In3Ga4P6As (#160), -1.5% biaxial strain parallel to (0001) / HSE06 / computed lowest direct bandgap: 1.609 eV / strain-induced change in total energy: 5.521 meV per atom / mean in-plane stress (negative in compression): -2.621 GPa
In2CF2 (#164) / HSE06 / computed lowest direct bandgap: 0.482 eV
Al2CO (R-3m), +1.5% biaxial strain in the (10-10) plane / HSE06 / computed lowest direct bandgap: 1.539 eV
Li2HfI6 (#162) / LDA / computed lowest direct bandgap: 1.956 eV
Mg3Hg4S5Se2 (#160) / MS-PBEl / computed lowest direct bandgap: 0.442 eV
Ge2Bi2Se5 (#160) / r²SCAN-L (remark: doubtful: the gap is so narrow that the bands may be crossed or inverted) / computed lowest direct bandgap: 0.328 eV
ZrS2 (#186), under uniaxial strain of +2.4% in the [0001] direction / HSE06+D3 / computed lowest direct bandgap: 2.580 eV / strain-induced change in total energy: 0.538 meV per atom / uniaxial stress (tension positive): 0.422 GPa
MgCd2Se2Te (Imm2) / HSE06 / computed lowest direct bandgap: 1.907 eV
Hf3PbO8 (#215) / LDA / computed lowest direct bandgap: 2.395 eV
InGa2P3 (#36), +1.2% biaxial strain parallel to (100) / LDA / computed lowest direct bandgap: 0.811 eV
Li2Nb2Se3S (#156), +3% uniaxial deformation along [11-20], cell otherwise fixed / HSE06 / computed lowest direct bandgap: 1.328 eV / strain-induced change in total energy: 8.098 meV per atom / uniaxial stress (tension positive): 4.830 GPa
GeS2 (P42/nmc), +3.6% shear strain between [100] and [001] / LDA (VWN) / computed lowest direct bandgap: 1.153 eV
rhombohedral Ba2BiTaO6, at 10 GPa / HSE06 / computed lowest direct bandgap: 3.416 eV [experiment: Ba2BiTaO6 (R-3): band gap = 3.2 eV (film, 40 nm, optical absorption)]
ScAl2N3 (#119), under uniaxial strain of +2% in the [001] direction / r²SCAN / computed lowest direct bandgap: 2.848 eV
GeSi2 (P-3m1) / HSE06 / computed lowest direct bandgap: 1.937 eV
B2NAs (#31) / r²SCAN (remark: doubtful: the gap is so narrow that the bands may be crossed or inverted) / computed lowest direct bandgap: 0.235 eV
Pb3CaTe4 (#65) / PBEsol / computed lowest direct bandgap: 0.882 eV
Rb3Al2GaBi3H3 (#146), under uniaxial strain of +1% in the [1-100] direction / DSH / computed lowest direct bandgap: 1.013 eV
BeCd2O3 (Imm2), -1.6% biaxial strain in the (001) plane / DD-RSH-CAM / computed lowest direct bandgap: 2.911 eV
K5AuO2S (#123) / WC / computed lowest direct bandgap: 1.789 eV
CuBO2 (I-42d) / PBEsol / computed lowest direct bandgap: 0.936 eV
As2S3 (#12), with the lattice vectors of As2Se3 / HSE06+D3(BJ) / computed lowest direct bandgap: 1.370 eV [experiment: unstrained As2S3 (phase not stated): smallest direct gap = 2.8 eV (single crystal, absorption)]
MgScGaS4 (#74) / DD-RSH-CAM / computed lowest direct bandgap: 1.795 eV
ordered Mg0.2Hg0.8S (#160) / B1WC / computed lowest direct bandgap: 0.743 eV